InBiSb2Te6 [Imm2, No. 44]
functional: optB86b-vdW
remark: doubtful
N(E) within ~0.2 eV of EF: 0.460 states/eV per atom

ZrPtS3Te [P3m1]
functional: rVV10
c33: 42.21 GPa
c44: 10.14 GPa
Poisson's ratio (Hill): 0.278

Al2Au3Sc [P4/mmm, No. 123]
functional: RPA@r2SCAN
formation enthalpy: -0.50 eV per atom

SrPbCu2O2S2 [P3m1]
functional: r2SCAN+rVV10
lowest Γ-point phonon frequency excluding acoustic modes (imaginary reported as negative): 42.70 cm^-1

InHI [Immm, No. 71]
functional: WC
V/N: 28.5 A^3/atom

ordered InP0.4As0.6 [I-4m2, No. 119]
functional: DFT-LDA
formation enthalpy: -0.20 eV per atom

MnCo7 [Fm-3m]
functional: r2SCAN+rVV10
V/N: 11.1 A^3/atom

Ni2IrY3 [P4/mmm, No. 123]
functional: DFT (PBEsol)
remark: doubtful
N(E) within ~0.2 eV of EF: 0.578 states/eV per atom

LaKO2 [R-3m, No. 166], at p = 2.5 GPa
functional: PET-MAD-S 1.6 (machine-learned potential)
V/N: 17.8 A^3/atom
experimental value: LaKO2 (R-3m) at ambient pressure: volume = 18.49 Å³/atom (diffraction)

Rb2PdSe2 [Immm], on the lattice of Cs2PdSe2
functional: mTASK
calculated direct gap Eg,dir: 1.936 eV

NiC2N2SeS [Cm, No. 8], +3% strain applied along the [010] axis
functional: HISS
max. atomic spin moment ms: 1.630 μB

Be3HgS3Se [R3m, No. 160], +2% strain applied along the [11-20] axis
functional: r2SCAN meta-GGA
energy relative to the unstrained structure: 2.186 meV/atom
tension-positive uniaxial stress: 1.953 GPa

LiTaPtHg [F-43m]
functional: HSE12s
calculated direct gap Eg,dir: 1.641 eV
VRH shear modulus G: 62.50 GPa
E_VRH: 167.5 GPa
c11: 212.6 GPa
c12: 155.2 GPa
c44: 104.5 GPa

AlIn2P2Sb [Cm, No. 8]
functional: DFT-LDA
remark: doubtful: it includes the strain energy of another functional's geometry
formation enthalpy: -0.23 eV per atom

PbPt10Ge [P-1, No. 2]
functional: r2SCAN meta-GGA
formation enthalpy: -0.08 eV per atom

CuAgPt [I4mm, No. 107]
functional: PET-OMAD-S (machine-learned potential)
remark: without LO-TO splitting
highest phonon wavenumber at q = 0 (without LO–TO splitting): 216 cm^-1

Cu3Cr [Fm-3m, No. 225]
functional: r2SCAN+SOC
remark: not the ground state
N(E) within ~0.2 eV of EF: 0.385 states/eV per atom
max. atomic spin moment ms: 3.587 μB
maximum absolute site-resolved orbital moment m_orb: 0.019 μB

MgIn3 [Pm-3m]
functional: vdW-DF-cx
V/N: 24.7 A^3/atom

ordered Ba1.5Sr0.5SnS4 [C2, No. 5]
functional: DFT (PBEsol)
calculated band gap Eg: 2.42 eV

InSrBa2 [P4mm, No. 99]
functional: DFT (PBEsol)
ρ_calc: 4.349 g/cc
mean NN distance: 3.655 Å
lattice constant a: 4.161 Å
unit-cell edge length c: 10.52 Å
⟨dNN⟩ (In site, 8-fold coordination): 3.510 Å

N2H8AtCl [F-43m]
functional: HSE06 hybrid DFT
remark: doubtful: it includes the strain energy of another functional's geometry
E_mix (ref. NH4At and NH4Cl, both P-43m): 24.62 meV/atom

PdGeTe4 [P2/m]
functional: SevenNet-l3i5 (machine-learned potential)
remark: doubtful: it includes the strain energy of another functional's geometry
formation enthalpy: -0.13 eV per atom

Cu4MgP2 [P4_2/mnm, No. 136], (001) plane strained biaxially by -0.8%
functional: r2SCAN meta-GGA
V/N: 13.4 A^3/atom

Ni5Ta [Cmmm, No. 65]
functional: PET-OMat-S (machine-learned potential)
VRH shear modulus G: 90.60 GPa
E_VRH: 237.0 GPa
Poisson's ratio (Hill): 0.308
longitudinal wave velocity of the polycrystalline aggregate: 5.418 km/s
transverse wave speed cT in a polycrystalline solid: 2.853 km/s
θD^el: 417.2 K